Calculated properties

orthorhombic Ga1 In1 S1 Te1(100) surface (space group Pmn21, No. 31), 8.2 Å film | HSE06@PBE | E_vac − E_CBM: 4.83 eV
wurtzite mercury sulfide(10-10) surface, 10.8 Å film | r2SCAN meta-GGA | average nearest-neighbour interatomic distance: 2.503 Å | film thickness (nucleus to nucleus): 8.986 Å | shortest nearest-neighbor distance: 2.439 Å
hexagonal Na3Bi (space group P63/mmc), (0001) surface, 11.2 Å film | DFT-LDA | workfunction: 4.00 eV
Ag1 Cd1 Li2, (100) slab, about 11 Å thick ({110} on the underlying cubic axes), with Cu for the outermost Ag | DFT (PBEsol) | average nearest-neighbour interatomic distance: 2.678 Å | thickness t measured between outermost atomic centres: 9.092 Å | substituent–host nearest-neighbor distance in the film: 2.581 Å
Ga1 In3 S1 Se1 Te2, nanosheet | PBE+D3(BJ) | valence band maximum below the vacuum level: 5.66 eV
hexagonal diamond Si (space group P63/mmc), (0001) surface, 15.9 Å film, hydrogen-capped | DFT (PBEsol) | E_vac − E_CBM: 3.92 eV
SnSSe (space group Cm), sheet, 1 layer | HSE06@PBE | theoretical minimum direct energy gap: 1.619 eV
hexagonal Ge1 Si1 Ti2 (space group P-6m2, No. 187), neutral C interstitial defect, 36-atom cell | optB88-vdW | near-Fermi-level density of states (DOS, window half-width ≈ 0.4 eV): 0.576 states/eV per atom
monoclinic Ge1 Si1 (space group P2/m, No. 10), Bi-for-Ge substitution (next to 1 Ge and 3 Si), 1 in 12 | PET-OMat-S (machine-learned potential) | substitution energy E_sub: 1.42 eV
orthorhombic Nb1 P3 Ta2(010) surface (space group Amm2, No. 38), 9.9 Å film | r2SCAN meta-GGA (remark: doubtful: it includes the strain energy of another functional's geometry) | surface energy γ: 2.63 J/m^2
C49 titanium disilicide(001) surface, 7.2 Å film | DFT (PBE) | average nearest-neighbour interatomic distance: 2.470 Å | film thickness (nucleus to nucleus): 5.587 Å | shortest nearest-neighbor distance: 2.380 Å
triclinic Ge1 In1 O7 Sc1 Si1 (space group P1, No. 1), P-for-O substitution (site 2 of 7), 1 in 21 | DFT (PBE) | unit-cell parameter a: 4.822 Å | unit-cell parameter b: 5.573 Å | unit-cell parameter c: 5.761 Å | avg. dopant–NN distance: 2.245 Å | volumetric strain based on volume per atom: 4.880 %
hexagonal Mo1 Ru6 W1 (space group P-6m2, No. 187) | DFT (PBEsol) | near-Fermi-level density of states (DOS, window half-width ≈ 0.4 eV): 0.942 states/eV per atom
rhombohedral As3 Ga2 In2 Sb1 (space group R3m, No. 160) | PET-MAD-S 1.6 (machine-learned potential) | formation energy from the elements: -0.34 eV per atom
orthorhombic Hf1 O10 Y4 Zr1 (space group Amm2, No. 38) | WC | theoretical Eg: 4.26 eV
cristobalite silica(001) surface (space group P41212, No. 92), 8.6 Å film | DFT (PBEsol) (remark: doubtful: it includes the strain energy of another functional's geometry) | surface energy γ: 2.16 J/m^2; vs lab value: SiO2 (phase not stated): mean surface energy 0.287 J/m² (surface free energy in vacuo)
chalcopyrite CdGeP2 (space group I-42d), Mg substituting for Cd, 1 in 8 | r2SCAN meta-GGA | unit-cell parameter a: 5.763 Å | unit-cell parameter c: 10.79 Å | ⟨d⟩ from the doped site to its 4 NNs: 2.533 Å | volumetric strain based on volume per atom: -0.292 %
rhombohedral C2 Si1 Ti1 (space group R3m, No. 160), neutral C self-interstitial, 28-atom cell | DFT (PBE) | theoretical HOMO-LUMO gap: 0.052 eV
monoclinic Ba4 Cd3 O4 Se4 Zn1 (space group Pm, No. 6) | DFT (PBE) (remark: doubtful: the cell and its end members may not have kept one structure) | ΔH_mix relative to BaZnOSe (Pm) and BaCdOSe (Pm): 2.664 meV/atom
Heusler Ru2FeSn(110) surface, 4.3 Å film | DFT (PBE) | near-Fermi-level density of states (DOS, window half-width ≈ 0.2 eV): 1.397 states/eV per atom | DOS spin polarization near EF: 22.51 % | largest local magnetic moment (spin contribution): 2.786 μB
antifluorite sodium telluride, neutral Na monovacancy, 24-atom cell | PBE+D3(BJ) | total spin moment per cell: 0.973 μB | largest local magnetic moment (spin contribution): 0.084 μB
HfTe2 (space group P-3m1), sheet, 3 layers | DFT-LDA | energy of cleavage: 0.37 J/m^2
orthorhombic Ge1 O4 Si1 (space group Cmmm, No. 65), neutral Ge monovacancy, 24-atom cell | PBE+D3(BJ) (remark: doubtful: the moment doesn't fit the electron count, so bands are partly filled on this k-mesh) | total spin moment per cell: 3.447 μB | largest local magnetic moment (spin contribution): 0.397 μB
Zn2SSe (space group R3m), neutral S-on-Se antisite, 28-atom cell, from the pure elements | r2SCAN meta-GGA | E_form: -0.30 eV
monoclinic Ga4 S1 Se1 Te2 (space group Cm, No. 8), nanosheet, 1 layer | PBE+D3(BJ) | formation energy from the elements: -0.40 eV per atom
VNbO4 (space group I-4m2), (100) surface, 7.7 Å film | DFT (PBEsol) | average nearest-neighbour interatomic distance: 1.899 Å | film thickness (nucleus to nucleus): 6.240 Å | shortest nearest-neighbor distance: 1.819 Å
orthorhombic K1 O1 S1 Y1 (space group Pmm2, No. 25), neutral K monovacancy, 32-atom cell, from the pure elements | DFT (PBEsol) | E_form: 2.28 eV
rhombohedral Cu1 In1 S1 Te1 (space group R3m, No. 160), Cd-for-Cu substitution, 1 in 7 | DFT (PBEsol) | substitution energy E_sub: -0.06 eV
orthorhombic Mg1 O4 Zn3 (space group Amm2, No. 38), Cu-for-Zn substitution (site 1 of 2), 1 in 12 | AM05 (remark: doubtful: it includes the strain energy of another functional's geometry) | substitution energy E_sub: 2.83 eV
wurtzite zinc telluride(11-20) surface (space group P63mc, No. 186), 4.3 Å film | BLYP | theoretical Eg: 3.16 eV; vs lab value: ZnTe (P63mc): optical gap 3.13 eV (nanostructure, 1.5 nm, (11-20) face, UV-Vis absorption)
InS (indium monosulfide), Te-for-S substitution in a sheet, 1 in 18 | DFT (PBE) (remark: doubtful) | valence band maximum below the vacuum level: 6.46 eV
Bi1 Sb3 Se6, neutral Se monovacancy (site 4 of 6) in a sheet, 20-atom cell, from the pure elements | r2SCAN meta-GGA (remark: doubtful: it includes the strain energy of another functional's geometry) | E_form: 1.89 eV